First-principles data

DFT-LDA predicts that AgF2H (R-3m) (+1% biaxial strain in the (0001) plane) has a volume of 13 Å³/atom.
HISS gives Hf₄N₃ (C2/m, no. 12) a volume of 13 Å³/atom.
r2SCAN meta-GGA gives sodium metagallate (NaGaO₂) (R3̄m, no. 166) a volume of 12 Å³/atom. Measurements on NaGaO2 (Pna21) find a volume of 13.12 Å³/atom (diffraction).
DFT (PBEsol) gives Cr₂Al (P3̄m1, no. 164) (spin spiral with a rotation angle of 120°) a volume of 12 Å³/atom.
DFT (PBEsol) predicts that wurtzite-stannite copper cadmium germanium sulfide (Pmn2₁, no. 31) (uniaxially strained by -1.6% along [001]) has a volume of 19 Å³/atom. Experimentally, unstrained Cu2CdGeS4 (Pmn21) has a volume of 19.85 Å³/atom (diffraction).
MACE-MPA-0 (machine-learned potential) predicts that Zr4HfSiN2 (P-6m2) has a volume of 17 Å³/atom.
WC predicts that MgScRhPt (F4̄3m, no. 216) has a volume of 16 Å³/atom.
r2SCAN meta-GGA gives ordered Mg₂Hf₀.₅Ti₀.₅O₄ (P1̄, no. 2) a volume of 12 Å³/atom.
r2SCAN meta-GGA predicts that ScRuZn5 (P4/mmm) (+2.4% biaxial strain in the (001) plane) has a volume of 17 Å³/atom.
DFT (PBEsol) predicts that BiCuHf₂N₄ (Cmcm, no. 63) has a volume of 13 Å³/atom.
r²SCAN+SOC gives Na₂Hg₂CaBi₂ (R3̄m, no. 166) a volume of 30 Å³/atom.
r²SCAN+D4 gives ordered Cd₀.₂Hg₀.₆Mg₀.₂Se (Imm2, no. 44) (under an applied pressure of 4.5 GPa) a volume of 26 Å³/atom.
DFT-LDA predicts that TlAt (Fm-3m) has a volume of 41 Å³/atom.
r²SCAN+D3(BJ) gives Hf₃SSeTe₄ (P3m1, no. 156) (+1.6% (0001) biaxial strain) a volume of 29 Å³/atom.
r²SCAN+D3(BJ) predicts that NbW₃Se₇Te (P3m1, no. 156) has a volume of 21 Å³/atom.
DFT (PBEsol) predicts that Cu₂HgSnTe₄ (Fmm2, no. 42) has a volume of 30 Å³/atom.